Computed values

1. Ba1 Ga5 Ni2 (Immm, No. 71): DFT-HSE06 volume 18.2 Å³ per atom
2. Ag2 S2 Sn1 Te1 (Cmc2_1, No. 36): DFT-r2SCAN volume 27.2 Å³ per atom
3. Ni1 Si3 Zr1 (Cmmm, No. 65): DFT-PBEsol volume 14.8 Å³ per atom
4. Au1 Cs1 F6 (R-3, No. 148): r2SCAN+rVV10+SOC (remark: doubtful: this method may have relaxed the cell to another structure than the given one) volume 17.7 Å³ per atom
5. CrPt2Al (P4/mmm): DFT-HSE06 volume 14.7 Å³ per atom
6. H4 Si1 (C2/c, No. 15), at 6 gigapascals: HSE06+D3 (remark: doubtful: two programs disagree under rev-vdW-DF2) volume 8.4 Å³ per atom
7. Ga2 Y1 (I4_1/amd, No. 141): GAM volume 21.4 Å³ per atom; vs measured: Ga2 Y1 (P6/mmm): volume 21.05 Å³/atom (diffraction)
8. C1 Si5 (P2/m, No. 10), (001) plane strained biaxially by -0.75%: GFN1-xTB (tight binding) volume 17.7 Å³ per atom
9. Nb3Ru4In (R-3m): DFT-PBEsol volume 15.6 Å³ per atom
10. Au6 Bi3 Sb1 Sn2 (Amm2, No. 38), uniaxial strain ε = +1.6% along [001]: PET-MAD-S 1.6 (machine-learned potential) volume 24.6 Å³ per atom
11. Cr4Mo3 (C2/m): DFT-PBEsol volume 13.1 Å³ per atom
12. HfTi2Cr2N5 (R3m), -1.2% biaxial strain in the (10-10) plane: DFT-PBEsol volume 9.2 Å³ per atom
13. C2 Cl4 N3 P1 (Cmcm, No. 63), at 2 gigapascals: r2SCAN+D3(BJ) volume 17.3 Å³ per atom
14. Cd1 O3 Sn1 (R32, No. 155): SevenNet-l3i5 (machine-learned potential) volume 13.5 Å³ per atom
15. Rb2UF6 (P-62m): LDA+U volume 15.7 Å³ per atom; vs measured: Rb2UF6 (Cmcm): volume 17.70 Å³/atom (diffraction)
16. Co4 Ge3 Ti1 (I4/mmm, No. 139): AM05 volume 11.8 Å³ per atom
17. Ba1 Hf1 Nb2 O8 (P-3m1, No. 164): DFT-r2SCAN volume 18.0 Å³ per atom
18. Ba1 Cd1 Na1 Sb1 (P4_2/mmc, No. 131): DFT-r2SCAN volume 32.6 Å³ per atom
19. Mn1 Os1 Si2 (P2_1, No. 4): PET-OMat-S (machine-learned potential) volume 12.7 Å³ per atom
20. Tl1 Zr5 (Cmmm, No. 65): DFT-PBEsol volume 21.9 Å³ per atom
21. F6 Rb3 Sb1 (R3, No. 146): DFT-PBEsol volume 20.7 Å³ per atom
22. C1 Si1 Ti1 V1 (P-3m1, No. 164): r2SCAN+rVV10 volume 11.9 Å³ per atom
23. Ba1 Bi2 O6 Sr2 (I4/mmm, No. 139): DFT-PBEsol volume 18.1 Å³ per atom
24. Ag3 S3 Te1 V1 (R3m, No. 160): DFT-r2SCAN volume 27.6 Å³ per atom